When IrMnGe in Pnma is calculated with DFT-r2SCAN, the modulus of elasticity in shear is 59 GPa and the E is 156 GPa.

When UAsTe in I4/mmm is calculated with DFT-r2SCAN (remark: the magnetic order is undecided), the largest local moment is 2.34 Bohr magnetons, the magnetization is 0.36 T, the Fermi-level spin polarization magnitude is 76 % and the magnetic energy difference ΔE = E_other − E_FM (lowest-energy other order) is 3 meV per magnetic atom. As measured, it has an ordered moment of 1.6 μB (UGeTe type, for U) and a saturation moment per atom of 0.43 μB (magnetization).

We ran DFT-r2SCAN on monoclinic double perovskite FeCoLa2O6 and found that its magnetic moment is 0.70 μ_B/atom.

We ran DFT-r2SCAN on ordered Cs0.75Li0.25Sn in Cmcm and found that its calculated minimum direct band gap is 0.97 eV.

We ran DFT-r2SCAN on La4O4(O2)F2 in Pmm2 and found that its mass per unit volume is 5.71 g/cc and its E_coh is 6.47 eV per atom.

We ran DFT-r2SCAN on TaLuN2 in Fm-3m and found that its magnetic moment is 0.00 μ_B/atom.

We ran G₀W₀@r2SCAN (with r2SCAN's spin-orbit coupling added) on TlSbF6 in R-3 and found that its calculated smallest direct gap from G0W0 with spin-orbit coupling is 8.41 eV and its calculated E_g,dir − E_g (G0W0+SOC) is 0.19 eV.

When WO3 in I23 is calculated with r2SCAN+D4, the enthalpy of formation is -2.33 eV per atom. Experimentally, WO3 (P21/c) has a formation enthalpy of -201.45 kcal/mol (298 K, yellow form).